First-principles data

| Crystal | Symmetry | System | Functional | Remark | Cell volume per atom [Å³/atom] | experiment |
|---|---|---|---|---|---|---|
| CGe₆Si | P3m1 | biaxially strained by +0.75% in the (0001) plane | HISS | - | 19.6 | - |
| Ag₂Cu | P4/nmm | - | DFT-HSE06 | - | 15.8 | - |
| YPt2Si2 | I4/mmm | - | DFT-HSE06 | - | 17.0 | - |
| CuNZr₂ | R3̄m | - | PET-OMat-S (machine-learned potential) | - | 15.5 | - |
| In₂S₂Te | I4₁md | - | PET-MAD-S 1.6 (machine-learned potential) | - | 31.8 | - |
| Ti2Al3 | P4/m | - | PET-MAD-S 1.6 (machine-learned potential) | - | 15.9 | - |
| Sb4Se3 | Pnma | at 1.5 GPa | rVV10 | - | 30.3 | - |
| Au₃Bi₂CsK₂ | R3̄m | - | rev-vdW-DF2 | - | 32.4 | - |
| Co₇Cu | Fm3̄m | - | DFT-HSE06 | - | 11.9 | - |
| CsTe₂Y | P6₃/mmc | - | DFT (LDA) | - | 36.2 | - |
| Al₂GaP₂Sb | I4̄m2 | - | PBEsol+D3 | - | 22.8 | - |
| W2Co3Al | Cmmm | -2.4% biaxial strain in the (001) plane | PET-OMat-S (machine-learned potential) | - | 12.4 | - |
| BaCu₃O₄ | Cmmm | biaxially strained by +3% in the (010) plane | DFT-PBEsol | - | 15.3 | unstrained BaCu3O4 (Cmmm): volume 14.97 Å³/atom (diffraction) |
| Au₂Cl₃Na | I4/mmm | - | DFT-r2SCAN | doubtful | 24.9 | - |
| AlFeRe₂ | Pmmm | - | SevenNet-0 (machine-learned potential) | - | 13.6 | - |
| Cd₃Se₂Te₂Zn | Amm2 | - | HISS | - | 30.0 | - |
| NbRuTa₂ | P4/mmm | biaxially strained by -1.5% in the (100) plane | DFT-r2SCAN | - | 16.4 | - |
| Mg2HgSTe2 | Imm2 | - | mBEEF | - | 30.5 | - |
| Cd₃HgSSeTe₂ | Cm | - | DFT-PBEsol | - | 30.2 | - |
| Ba₂Zn₃ | R3̄m | - | MACE-MPA-0 (machine-learned potential) | - | 34.3 | - |
| Ge₂NbTa₂ | P4/mbm | - | DFT-r2SCAN | - | 16.6 | - |
| ZrRuRhGa | F-43m | - | DFT-r2SCAN | - | 15.4 | - |
| wurtzite GaAs | P63mc | -1.5% biaxial strain in the (11-20) plane | DFT-r2SCAN | - | 22.3 | unstrained GaAs (F-43m): volume 22.59 Å³/atom (diffraction) |
| Zr2CuGe | P4/mmm | - | MACE-MPA-0 (machine-learned potential) | - | 17.8 | - |